Ga3Al in I4/mmm, at 8 GPa; PET-OMat-S (machine-learned potential); atomic volume 16 Å³ per atom
ordered Cd0.5Zn0.5O in No. 160; PBEsol; atomic volume 14 Å³ per atom
Ag2CuAl in No. 156, -0.8% [11-20] uniaxial strain; PET-MAD-S 1.6 (machine-learned potential); atomic volume 15 Å³ per atom
ordered Hf0.5Zr0.25Ti0.25N in No. 25, biaxial ε_∥ = -2%, (001) plane; PBE; atomic volume 11 Å³ per atom
Ta4NBr in No. 99; MACE-MPA-0 (machine-learned potential); atomic volume 17 Å³ per atom
YAlB2N4 in P3m1; PBEsol; atomic volume 10 Å³ per atom
SrAgAs in No. 194, -2.4% [1-100] uniaxial strain; MACE-MPA-0 (machine-learned potential); atomic volume 25 Å³ per atom [measured: unstrained SrAgAs (P63/mmc): volume = 24.55 Å³/atom (diffraction)]
In2GaP3 in No. 119, biaxial ε_∥ = -1%, (001) plane; r²SCAN; atomic volume 24 Å³ per atom
BaPbRu2O6 in No. 125; PBEsol; atomic volume 12 Å³ per atom
ZrSi7C8 in No. 6; PET-OMAD-S (machine-learned potential); atomic volume 11 Å³ per atom
rocksalt tantalum carbide; WC; atomic volume 11 Å³ per atom [measured: volume = 11.04 Å³/atom (diffraction)]
AuIn in No. 166; PBEsol; atomic volume 21 Å³ per atom
Ba2TiSnO6 in No. 123; PBE; atomic volume 14 Å³ per atom
ordered Hg0.5Zn0.5S in No. 186; Stillinger-Weber (force field); atomic volume 22 Å³ per atom
Zr2RuNb2N5 in R3m; PET-OMAD-S (machine-learned potential); atomic volume 11 Å³ per atom
1T-platinum diselenide in No. 164, biaxial ε_∥ = +2%, (0001) plane; LDA; atomic volume 20 Å³ per atom [measured: unstrained PtSe2 (P-3m1): volume = 20.18 Å³/atom (diffraction)]
SnPb5Si2 in P3m1; PBE; atomic volume 36 Å³ per atom
SrSnMoO6 in P312; SevenNet-0 (machine-learned potential); atomic volume 15 Å³ per atom
ordered In0.5Ga0.5Sb in No. 156, biaxial ε_∥ = -1%, (10-10) plane; PBEsol; atomic volume 31 Å³ per atom
YScPb in No. 139, biaxial ε_∥ = -1.5%, (001) plane; PET-OMAD-S (machine-learned potential); atomic volume 26 Å³ per atom
MnCd4S5 in P3m1; SevenNet-l3i5 (machine-learned potential); atomic volume 25 Å³ per atom
CaCdAsBr in Pmm2; PBE; atomic volume 37 Å³ per atom
ZrVMoSi6 in P2; PBEsol; atomic volume 14 Å³ per atom
CdGeI4 in Pm, -2.25% uniaxial strain along [010]; PBE+D3(BJ); atomic volume 35 Å³ per atom
NbTaV2Si4 in Pmmm; PET-MAD-S 1.6 (machine-learned potential); atomic volume 14 Å³ per atom
Ni2MnGa in Fm-3m; SevenNet-0 (machine-learned potential); atomic volume 12 Å³ per atom
wurtzite cadmium selenide in No. 186; AM05; atomic volume 29 Å³ per atom [measured: volume = 28.05 Å³/atom (diffraction)]
Ag2Pd7Sn3 in P3m1; MACE-MPA-0 (machine-learned potential); atomic volume 17 Å³ per atom
neighborite (sodium magnesium fluoride); SevenNet-l3i5 (machine-learned potential); atomic volume 12 Å³ per atom [measured: volume = 11.16 Å³/atom (100 K, diffraction)]
RbLaTiO4 in I4mm; r²SCAN; atomic volume 17 Å³ per atom
dolomite-type MgB2SnO6; LDA; atomic volume 9 Å³ per atom [measured: volume = 9.55 Å³/atom (diffraction)]
InGaGe in P63/mmc; PBEsol; atomic volume 22 Å³ per atom